AlAcSnBr8 (I-4) was studied in optB86b-vdW, where its average volume per atom equals 32.9 Å³ per atom.

Within optB86b-vdW, Ge5Sb2Te5 (P3m1) is found to have an average volume per atom of 28.1 Å³ per atom.

Within r2SCANh, zinc blende ZnS is found to have an average volume per atom of 19.6 Å³ per atom. When it is measured, the volume is 19.78 Å³/atom (diffraction).

osmium (P63/mmc) was studied in r2SCAN, where its average volume per atom equals 14.0 Å³ per atom. In experiments on it, the volume is 13.99 Å³/atom (diffraction).

Within r2SCAN, cesium carbonate (P21/c) is found to have an average volume per atom of 21.2 Å³ per atom. Experimentally, it has a volume of 21.21 Å³/atom (diffraction).

Na14Bi5 (I-4) was studied in r2SCAN, where its average volume per atom equals 29.3 Å³ per atom.

HfZr2NbAl3 (P-6m2) was studied in r2SCAN, where its average volume per atom equals 18.7 Å³ per atom.

Within PBE, K3VO3S (P21/m) is found to have an average volume per atom of 26.1 Å³ per atom.

Within r2SCAN+U+rVV10, iron oxychloride (P4/nmm) is found to have an average volume per atom of 19.2 Å³ per atom. As measured, FeOCl (Pmmn) has a volume of 16.47 Å³/atom (diffraction).

Within r2SCAN+U, chromium(II,III) fluoride (C2/m) is found to have an average volume per atom of 17.5 Å³ per atom. When Cr2F5 (C2/c) is measured, the volume is 12.85 Å³/atom (diffraction).

potassium tetrathiovanadate (I-43m) was studied in r2SCAN, where its average volume per atom equals 28.0 Å³ per atom. Experiment gives K3VS4 (Pnma) a volume of 27.56 Å³/atom (diffraction).

Within r2SCAN+U, LiTl9Mn3F24 (Pmm2) is found to have an average volume per atom of 16.9 Å³ per atom.

KAlGe3O8 (P-3m1) was studied in r2SCAN+rVV10, where its average volume per atom equals 13.9 Å³ per atom.

RbMn2Cl5 (P6/mmm) was studied in r2SCAN+U, where its average volume per atom equals 37.6 Å³ per atom.

LiIrB (P63/mmc) was studied in r2SCAN, where its average volume per atom equals 13.8 Å³ per atom. Measurements on LiIrB (Fddd) find a volume of 12.21 Å³/atom (diffraction).

Within HSE06, SrAlTaO5 (Cmme) is found to have an average volume per atom of 15.6 Å³ per atom.

Pd2HgIn (Pm-3m) was studied in r2SCAN, where its average volume per atom equals 17.4 Å³ per atom.

Within r2SCAN, Mn2SeI2 (I-4m2) is found to have an average volume per atom of 34.0 Å³ per atom.

Within r2SCAN, La2OsC2 (Pnma) is found to have an average volume per atom of 18.8 Å³ per atom.

Within PBE, FeAl2O4 (Fd-3m) is found to have an average volume per atom of 9.9 Å³ per atom. Experiment gives it a volume of 9.69 Å³/atom (diffraction).

barium nitride (P-3m1) was studied in r2SCAN, where its average volume per atom equals 30.8 Å³ per atom.

Within HSEsol, K2Ag3InTe4 (P42/nnm) is found to have an average volume per atom of 30.1 Å³ per atom.

Mn5Fe3As4 (P-42m) was studied in PBE, where its average volume per atom equals 13.6 Å³ per atom.

Ta2MoOs (Fm-3m) was studied in r2SCAN, where its average volume per atom equals 16.2 Å³ per atom.

Cs2Ni3Tl2In5 (P6/mmm) (no spin) was studied in r2SCAN, where its average volume per atom equals 31.3 Å³ per atom.

silver orthosilicate (P42/nmc) (no spin) was studied in r2SCAN, where its average volume per atom equals 19.3 Å³ per atom. When Ag4SiO4 (P42/n) is measured, the volume is 14.75 Å³/atom (diffraction).

ThMo3C4 (Pm-3n) (no spin) was studied in PBE, where its average volume per atom equals 13.4 Å³ per atom.

RbLiMn2P2 (P4/nmm) was studied in r2SCAN+rVV10, where its average volume per atom equals 19.9 Å³ per atom.

Within r2SCAN+U, MnFe(BO3)(CO3) (P2/c) is found to have an average volume per atom of 9.6 Å³ per atom.

Within r2SCAN, 2H-strontium cobaltite is found to have an average volume per atom of 11.7 Å³ per atom. Measurements on SrCoO3 (Pm-3m) find a volume of 11.23 Å³/atom (diffraction).

Within PBE0, Rb2HgBeF6 (Fm-3m) is found to have an average volume per atom of 14.0 Å³ per atom.

Within r2SCAN, Mn6Co2N (I4/mmm) is found to have an average volume per atom of 12.2 Å³ per atom.